Computed values

| Crystal | Symmetry | Case | Functional | Remark | Result | observed |
|---|---|---|---|---|---|---|
| CoCu3Al5 | P2/m | at 6 GPa | PW91 | - | total magnetic moment per atom 0.00 Bohr magnetons per atom | - |
| hexagonal HfCo3Al2 | P6/mmm | - | revPBE | - | volume per atom 13.9 Å3/atom | - |
| orthorhombic ScNbSi2 | Pmn21 | (010) plane strained biaxially by -2.4% | DFT-PBEsol | - | E(ε) − E(0) 17.34 meV per atom; average in-plane stress (σxx + σyy)/2 (tensile > 0) -7.150 GPa | - |
| hexagonal hafnium diboride | P6/mmm | with the lattice vectors of NbB2 | DFT-PBEsol | without LO-TO splitting | highest optical phonon frequency at Γ 854 cm^-1 | - |
| monoclinic Pb3Ti2SnO9 | Pm | - | hybrid DFT (HSE06) | - | calculated Eg 3.48 eV | - |
| Ga6AlSb7 | R3 | - | SevenNet-l3i5 (machine-learned potential) | - | K0 27 GPa | - |
| SnO2 | P6222 | - | PET-MAD-S 1.6 (machine-learned potential) | - | volume per atom 22.5 Å3/atom | SnO2 (P42/mnm): volume = 11.92 Å³/atom (diffraction) |
| rhombohedral InGaAl2O6 | R3 | (0001) plane strained biaxially by +1% | DFT-PBE | - | volume per atom 10.1 Å3/atom | - |
| Hf3SnO8 | P-43m | - | DFT (LDA) | - | electron effective mass m* 0.79 m_e | - |
| orthorhombic NbMo3S8 | Imm2 | - | r2SCAN+rVV10 | - | volume per atom 18.4 Å3/atom | - |
| monoclinic In5S5Cl | P21/m | - | HSE06@PBE | - | calculated direct band gap 2.067 eV | - |
| monoclinic MgBeSe4 | P21/c | with the lattice vectors of MgBeTe4 | DFT-PBE | - | mean nearest-neighbour distance 2.586 angstrom; mean Se-site bond distance (CN = 4) 2.780 angstrom | - |
| Ba2Bi2O5 | P21/c | +1.2% biaxial strain in the (001) plane | DFT-PBE | - | E(ε) − E(0) 1.490 meV per atom; average in-plane stress (σxx + σyy)/2 (tensile > 0) 1.137 GPa | - |
| monoclinic Na2H2OS | Pm | - | DFT-PBE | - | electron effective mass m* 0.39 m_e | - |
| Co2PdNi2 | R-3m | -1% biaxial strain in the (0001) plane | DFT-PBE | - | N(E) within ~0.2 eV of EF 1.176 states/eV per atom; spin polarisation near the Fermi level -72.49 %; maximum site-projected spin moment 1.776 Bohr magnetons | - |
| tetragonal europium titanium oxide | - | (001) plane strained biaxially by +2.4% | DFT (LDA) | - | cell parameter a 5.497 angstrom; c-axis lattice parameter 7.657 angstrom; theoretical density 7.114 g/cc; mean nearest-neighbour distance 2.054 angstrom; shortest O–X distance (X in the first shell) 1.914 angstrom; longest O–neighbour distance in the first coordination sphere 1.975 angstrom | unstrained EuTiO3 (perovskite type, Pm-3m): density = 6.952 g/cm³ (X-ray cell volume); unstrained EuTiO3 (tetragonal perovskite, I4/mcm): a = 5.512, c = 7.816 Å (100 K, synchrotron powder XRD) |